DFT results

Formula  Space group  Functional  Static dielectric constant ε_0  experiment
monoclinic Er2GeO5  C2/c  DFT-HSE06  9.2  -
tetragonal Au2SrO4  I41/a  DFT-r2SCAN  9.6  -
monoclinic CaGeO3 (calcium metagermanate)  C2/c  DFT-r2SCAN  10.8  CaGeO3 (perovskite, Pnma): static permittivity 25 (approximate, decompressed high-pressure phase, infrared reflectivity)
B6As  R-3m  r2SCAN+rVV10  7.8  -
orthorhombic HfTiO4 (hafnium titanate)  P21212  DFT-HSE06  73.6  HfTiO4 (Pbcn): static permittivity 33.3 (ceramic, quenched (high) form)
monoclinic indium tantalate  -  DFT-r2SCAN  17.0  -
La2Ti2O7  Cmc21  DFT-HSE06  61.7  La2Ti2O7 (P21): static permittivity 47 (ceramic, at 7.8 GHz)
Pb7MgZr8O24  P1  B3LYP  60.7  -
orthorhombic MoCa2O4  Pbca  DFT-HSE06  16.1  -
monoclinic Hf4BeSr23O32  Cm  r2SCAN0  11.7  -
Zr3WN6  Cmc21  DFT-r2SCAN  25.4  -
M-samarium tantalate  -  DFT-r2SCAN  19.1  -
cubic spinel zinc indate  -  DFT-r2SCAN  10.6  -
tetragonal Gd2Mo3O12 (gadolinium molybdate)  P-421m  r2SCAN, with HSE06's ε∞  8.4  Gd2Mo3O12 (Pba2): static permittivity 9.5 (298 K, constant strain (clamped), at 1 kHz)
perovskite samarium chromite  -  r2SCAN, with HSE06's ε∞  16.5  static permittivity 23.7 (polycrystal, impedance spectroscopy)
monoclinic Ga4CaO7  C2/c  DFT-r2SCAN  10.0  -
Ruddlesden-Popper SrLa2Al2O7  I4/mmm  DFT-r2SCAN  21.8  SrLa2Al2O7 (alloy, I4/mmm): static permittivity 18.8 (microwave dielectric measurement)
orthorhombic CrBa3O6  Cmc21  DFT-r2SCAN  11.2  -
orthorhombic GaLa3O6  Cmc21  DFT-r2SCAN  17.2  -
Sr2P2O7  P-1  DFT-HSE06  8.6  Sr2P2O7 (α, Pnma): static permittivity 7.1 (ceramic, at microwave frequency)
SrZn2O3  Immm  DFT-r2SCAN  21.4  -
monoclinic Bi2Si2O7  C2/m  DFT-r2SCAN  17.8  -
CdMoTeO6  P-421m  r2SCAN+D4  24.2  -
orthorhombic ZrGd2O5  Cmcm  DFT-HSE06  12.8  -